Simulation summary

IrSb2 (Fm-3m) by HSE06 → calculated band gap 0.00 eV [experimental value: IrSb2 (P21/c): band gap = 0.98 eV (polycrystal, from high-temperature transport measurements)]
rhombohedral copper indium tin antimonide (Cu2In2SnSb) (R3m) by HSE06 → calculated band gap 0.00 eV
cubic chromium silver mercury selenide (Cr4AgHgSe8) (F-43m) by HSE06 → calculated band gap 0.00 eV
triclinic C8H8N18O8 (P-1), under biaxial strain of -1% in the (001) plane by r²SCAN+D3(BJ) → calculated band gap 1.93 eV
hexagonal magnesium cadmium zinc selenide (MgCdZnSe3) (P6_3mc), under an applied pressure of 6 GPa by GLLB-SC → calculated band gap 2.35 eV
Ta2MoO8 (Cmm2) by r2SCAN → calculated band gap 1.59 eV
InAl2B2Sb4P (Imm2), on the lattice of InAl2B2Sb4As by PBEsol → calculated band gap 0.33 eV
cubic strontium hafnium lead oxide (SrHfPb2O6) (F-43m), keeping the CaHfPb2O6 lattice by HSE06 → calculated band gap 4.28 eV
trigonal CsAsO2 (P3_121) by HSE06 → calculated band gap 3.58 eV
cubic calcium scandium oxide (CaSc2O4) (Fd-3m) by CAM-B3LYP → calculated band gap 8.78 eV
rhombohedral Nb-Pt compound Nb7Pt (R-3m) by HSE06 → calculated band gap 0.00 eV
monoclinic Ru-Co-Ni compound Ru5Co2Ni5 (C2/m) by HSE06 → calculated band gap 0.00 eV
rhombohedral Zr-Ti-Cr compound Zr2Ti3Cr (R-3m) by PBEsol → calculated band gap 0.00 eV
trigonal Ga2B4As3Sb3 (P3m1) by MN15-L → calculated band gap 0.67 eV
tetragonal ordered In0.6Ga0.4Sb (P4/mmm) by HSE06 → calculated band gap 0.00 eV
monoclinic BeLi2SiTe4 (C2) by HSE06 → calculated band gap 2.12 eV
cubic Mg-Au-Ga compound MgAu2Ga (Fm-3m), under biaxial strain of +2.4% in the (001) plane by r²SCAN+D4 → calculated band gap 0.00 eV
Mg2AlNbO6 (Fm-3m) by LDA → calculated band gap 1.72 eV
RuCo2Ni2Si10 (R3m), at 3 GPa by HSE06 → calculated band gap 0.00 eV
orthorhombic Sc2Se2Te (Immm), under biaxial strain of -1% in the (001) plane by HSE06 → calculated band gap 1.36 eV
tetragonal Sr-Mg-Hg compound SrMg2Hg2 (I4/mmm), under biaxial strain of +2.4% in the (100) plane by HSE06 → calculated band gap 0.00 eV
cubic barium magnesium uranium oxide (Ba2MgUO6) (Fm-3m) by PBEsol+SOC → calculated band gap 1.75 eV
rhombohedral bismuth telluride (Bi8Te3) (R-3m) by BEEF-vdW → calculated band gap 0.00 eV
tetragonal silver copper vanadium selenide (AgCu2VSe4) (P-42m) by HSE06 → calculated band gap 1.60 eV